K2W3O9(TeO3) (P21/c): theory against experiment

### Volume
| source | value | notes |
|---|---|---|
| r²SCAN | 15.12 Å³/atom | calculated |
| experiment | 15.08 Å³/atom | diffraction |